Simulation summary

According to rSCAN, tetragonal copper aluminium ditelluride [P-4m2] (remark: doubtful: it includes the strain energy of another functional's geometry) has an E_form of -0.42 eV/atom.

According to GGA-PBEsol, Ga3AlN4 [P3m1] has a cell volume per atom of 11.2 Å^3/atom.

According to optB88-vdW, NaAg2InCl6 [R3] has a calculated smallest valence-to-conduction band gap at the same k-point of 1.853 eV.

At the r²SCAN level, rhombohedral TlLi2AsI6 [R-3] (-1% strain applied along the [0001] axis) shows a cell volume per atom of 37.8 Å^3/atom.

According to MACE-MPA-0 (machine-learned potential), Cd5S2Te3 [I-4m2] (remark: without LO-TO splitting) has a highest-frequency Γ mode without LO–TO splitting of 236 cm-1.

According to HSE, Cu3In [Pm-3m] (on the lattice of Ag3In) has a lowest zone-center optical phonon frequency (negative if imaginary) of -25.53 cm-1.

At the PET-MAD-S 1.6 (machine-learned potential) level, Re3Si4 [I4/mmm] shows a cell volume per atom of 13.1 Å^3/atom.

At the revTPSS level, GaAl3As4 [P-43m] (+3% biaxial strain in the (001) plane) shows an energy difference ΔE with respect to the unstrained lattice of 12.67 meV atom⁻¹ and a direction-averaged in-plane stress σ_ip (positive for tension) of 2.905 GPa.

According to sX-LDA, rhombohedral TlSrSCl [R3m] has a cell volume per atom of 29.5 Å^3/atom.

At the PET-OMat-S (machine-learned potential) level, Hf4Nb4AlIn [Cmmm] shows an arithmetic mean of the Voigt and Reuss shear moduli of 45.83 GPa, a Young's modulus (Voigt–Reuss–Hill average) of 122.0 GPa, a Poisson's ratio (Voigt–Reuss–Hill average) of 0.332, a longitudinal wave velocity of the polycrystalline aggregate of 4.219 km/s, a polycrystalline shear wave velocity of 2.118 km/s and a Θ_D (elastic) of 260.8 K.

According to MACE-MPA-0 (machine-learned potential), ScBiSbInO6 [R3] has an arithmetic mean of the Voigt and Reuss shear moduli of 33.70 GPa, a Young's modulus (Voigt–Reuss–Hill average) of 84.17 GPa, an elastic tensor component C11 of 144.5 GPa, an elastic tensor component C12 of 61.49 GPa, an elastic tensor component C13 of 13.57 GPa and an elastic tensor component C33 of 78.26 GPa.

At the HSE level, tetragonal Cs2GeCl5Br [I4mm] (uniaxial strain ∥ [110]: +1.6%, transverse dimensions constant) shows a lowest zone-center optical phonon frequency (negative if imaginary) of 37.19 cm-1.

At the r2SCAN+SOC level, hexagonal close-packed nickel (applied [1-100]–[11-20] shear of +4.5%) shows a density of states N(E) averaged over approximately E_F ± 0.2 eV of 1.536 states/eV per atom, a highest spin magnetic moment among all atomic sites of 0.697 μ_B and a magnitude of the largest atomic orbital magnetic moment of 0.049 μ_B. In experiments on unstrained Ni (Fm-3m), the ordered moment is 0.62 μB (for Ni, neutron scattering).

At the GGA-PBEsol level, tetragonal ZnAu2Ni [P4/mmm] (remark: without LO-TO splitting) shows a highest-frequency Γ mode without LO–TO splitting of 206 cm-1.

At the GGA-PBEsol level, Cd2MgHg2ZnS6 [Cm] shows a bulk modulus B of 62 GPa.

At the mBEEF level, trigonal Au3RbTe2 [P-3m1] (remark: doubtful: it relaxed to a cell whose proportions differ from the given one's by over 8%) shows a hole conductivity effective mass (directional harmonic mean) of 0.914 m_0.